* LiNb₂O₄ [P-3m1]: r2SCAN meta-GGA shear modulus μ 49 GPa, E 125 GPa
* Ag₂CuO₄ [P2₁/c]: HSE06 hybrid DFT cell volume per atom 12 Å^3/atom
* ordered Hf₀.₅Zr₀.₅N [R-3m], spin-orbit: if heavy: the Boltzmann equation for a metal (on r2SCAN's electron-phonon coupling, with PBEsol's spin-orbit correction) electron-phonon resistivity ρ_e-ph at T = 300 K 19.16 μΩ-cm, phonon-limited resistivity at 300 K along the most conductive direction (r2SCAN, with any spin-orbit correction) 17.96 μΩ-cm, resistivity along the most resistive direction divided by that along the least resistive (r²SCAN, any spin-orbit correction included) 1.23, r2SCAN electron mean free path at 300 K, including any spin-orbit correction 4.3 nm, electron Drude lifetime τ_D at T = 300 K from r2SCAN, with spin–orbit correction if any 4.2 fs, r2SCAN square-wire resistivity ρ (w = 8 nm, T = 300 K, any SOC correction included) 27.0 μΩ-cm
* Sc2AlSi2 [P4/mbm], (211) surface: DFT (PBEsol) workfunction 4.1 eV
* C49-titanium disilicide, spin-orbit: if heavy: isotropic Eliashberg theory in r2SCAN T_c (isotropic Migdal–Eliashberg) 0.0 K
* ordered ReSe₀.₅S₁.₅ [P-1], (012) slab: r2SCAN+rVV10 surface energy 0.8 J/m^2
* Bi₄CuRh₄SnIr₃Te₃Se₈ [R3], temperature: 600, bands: hse06, carriers: electrons, doping: 19: perturbation theory (r2SCAN) AMSET input high-frequency relative permittivity 25.6
* RbB₄N₄ [P-6m2]: r2SCAN+rVV10 enthalpy of formation -1.2 eV per atom
* AlWO₄ [C2/m], temperature: 300: HSE06 hybrid DFT c-axis lattice thermal conductivity at 300 K from the Boltzmann transport equation with HSE06 26.95 W m-1 K-1
* Zn₂CoMn₉N₁₂ [P3m1]: r2SCAN meta-GGA cell volume per atom 11 Å^3/atom
* DyCu2In [Fm-3m]: r2SCAN meta-GGA B_0 97 GPa
* ilmenite-type magnesium metagermanate [R-3]: HSE06 hybrid DFT cell volume per atom 10 Å^3/atom [experiment: volume = 9.67 Å³/atom (diffraction)]
* MgPdSn [R-3m], (01-15) slab: r2SCAN meta-GGA workfunction 4.1 eV
* CaAsPO₆ [P-6c2], temperature: 300: r2SCAN meta-GGA max. principal κ_L (300 K, BTE, r2SCAN) 25.93 W m-1 K-1, average lattice thermal conductivity κ_L at 300 K without isotope scattering (Boltzmann transport equation, r2SCAN) 20.60 W m-1 K-1, four-phonon scattering fraction for heat-carrying modes at 300 K from the Boltzmann transport equation with r2SCAN 2.3 %, Λ_50 at 300 K (phonon BTE, r2SCAN) 55.8 nm, r2SCAN-BTE κ_l ∥ a at 300 K 25.93 W m-1 K-1, phonon thermal conductivity along b at 300 K from r²SCAN Boltzmann transport calculations 25.93 W m-1 K-1
* Li₂BeGeS₄ [I-4], temperature: 300: Boltzmann equation in PET-MAD, on a structure that the potential relaxed and DFT didn't MLIP-BTE fraction of phonon thermal conductivity arising from intermode tunneling at 300 K 0.77 %, four-phonon scattering fraction for heat-carrying phonons at 300 K (BTE, MLIP) 9.2 %, phonon mean free path at 50% cumulative lattice thermal conductivity at 300 K (BTE, machine-learning potential) 90.7 nm, aa component of the lattice thermal conductivity tensor at 300 K (phonon Boltzmann equation, ML interatomic potential) 12.06 W m-1 K-1, lattice contribution to the thermal conductivity along b at 300 K (Boltzmann transport, ML interatomic potential) 12.06 W m-1 K-1, lattice thermal conductivity along the c axis at 300 K (BTE, MLIP) 15.86 W m-1 K-1
* Rb₆Cd₃V₄S₁₆ [I-43d], temperature: 300: Boltzmann equation in PET-MAD, on a structure that the potential relaxed and DFT didn't average κ_L at 300 K (MLIP, BTE) 0.39 W m-1 K-1, lattice thermal conductivity (LTC) along the highest-LTC direction, MLFF-based BTE, 300 K 0.39 W m-1 K-1, lattice thermal conductivity along the least conductive direction at 300 K (BTE, machine-learned potential) 0.39 W m-1 K-1, max/min LTC anisotropy at 300 K (MLIP-BTE) 1.00, mean phonon thermal conductivity κ_ph at 300 K for isotopically pure material (Boltzmann transport, machine-learned force field) 0.40 W m-1 K-1, phonon ⟨Γ/ω⟩ at 300 K (MLIP, BTE) 6.12 %
* MgIr2Se2S2 [Imma], temperature: 300: Boltzmann equation in PET-MAD, on a structure that the potential relaxed and DFT didn't average κ_L at 300 K (MLIP, BTE) 17.06 W m-1 K-1, lattice thermal conductivity (LTC) along the highest-LTC direction, MLFF-based BTE, 300 K 18.52 W m-1 K-1, lattice thermal conductivity along the least conductive direction at 300 K (BTE, machine-learned potential) 16.28 W m-1 K-1, max/min LTC anisotropy at 300 K (MLIP-BTE) 1.14, mean phonon thermal conductivity κ_ph at 300 K for isotopically pure material (Boltzmann transport, machine-learned force field) 17.37 W m-1 K-1, phonon ⟨Γ/ω⟩ at 300 K (MLIP, BTE) 0.51 %
* TbPbSn2 [P4/mmm], (111) surface: r2SCAN+rVV10 surface energy 0.6 J/m^2
* BeCdZn₂P₄ [P2₁]: HSE06, on the structure from r2SCAN, of the electrons alone, at long wavelengths birefringence Δn calculated with HSE06 0.431, index of refraction calculated with HSE06 3.505
* Li₂LaScCd₂Sb₂As₂ [P-3m1]: DFT (PBEsol) total magnetic moment per atom 0.0 μB per atom
* Mg6Rh3Sn [P4/mmm]: DFT (PBEsol) electrical resistivity at 300 K 11 μΩ-cm
* TaNbMn2Co4 [P4/mmm]: r2SCAN meta-GGA B_0 196 GPa
* CuZnS₂ [I-42d]: r2SCAN meta-GGA B_0 83 GPa
* KCu₄S₃ [P4/mmm], spin-orbit: if heavy: phonons alone in r2SCAN, at 300 K electron-phonon resistivity ρ_e-ph at T = 300 K 78.05 μΩ-cm, r2SCAN electron mean free path at 300 K, including any spin-orbit correction 4.0 nm [experiment: resistivity = 244 μΩ cm (polycrystal, 298 K, conductivity, pressed pellet)]
* AgAlGeSe₄ [I-4], (101) slab: r2SCAN+rVV10 surface energy 0.6 J/m^2
* ordered Mg₀.₇₅Cd₀.₂₅Po [Pmn2₁]: r2SCAN+rVV10 enthalpy of formation -0.6 eV per atom
* karrooite (MgTi2O5) [Cmcm], wavelength: 193: HSE06 with independent particles HSE06 absorption coefficient at 193 nm 81.59 per μm, electronic dielectric constant ε_∞ (HSE06, IPA) 4.14, Abbe number ν_d calculated with HSE06 bands 26.6
* Gd₃RuO₇ [Cmc2₁]: r2SCAN meta-GGA enthalpy of formation -3.0 eV per atom
* Sc₄Ir₇Ge₆ [Im-3m]: r2SCAN, at 300 K with vibrations equilibrium volume at 300 K (r2SCAN + phonons) 16.04 Å^3/atom
* Cs₂HfTaON₃ [Pbca]: r2SCAN meta-GGA enthalpy of formation -1.6 eV per atom
* NbNiB [Pnma]: r2SCAN meta-GGA total magnetic moment per atom 0.0 μB per atom
* Nd₃In₂Al₃O₁₂ [Ia-3d]: HSE06 hybrid DFT (remark: 4f levels left out) computed E_g 5.2 eV